CdZn₃O₄ (Pmn2₁, #31) / HSE06 / theoretical least direct gap 1.99 eV / theoretical band gap with spin-orbit coupling 1.98 eV [experimental value: CdZn3O4 (alloy, P63mc): band gap = 2.46 eV (film, near-band-edge luminescence)]
Ba₂OTe (P4/nmm, #129) / r2SCAN+rVV10 / bulk modulus 41 GPa
SrIr₄Zn₈ (I4/mmm, #139) / r2SCAN / energy of formation -0.33 eV per atom
RhSn (P6/mmm), (30-31) surface / r2SCAN / work function 4.49 eV
SrZr₂N₃ (P6₃mc, #186) / r2SCAN / volume 13.7 Å³ per atom
La4ON (P4/nmm) / r2SCAN (remark: the magnetic order is undecided) / largest atomic moment 0.11 μB / magnetisation 0.06 T / size of the spin polarisation at Fermi level 13 %
Ca₂Mg₆ZnN₆ (P6₃/mmc, #194) / HSE06 / theoretical band gap 2.65 eV
PdTi4Te8 (P3m1), (0001) surface, slab: large / the study of adsorption in BEEF-vdW (on RPBE's structures) / spread of the adsorption energy of Cl over BEEF-vdW's ensemble 0.11 eV